B3LYP run on MoCeO4Cl (Pc) finished: volume = 16.5 A^3/atom [measured: volume = 15.71 Å³/atom (297 K, diffraction)]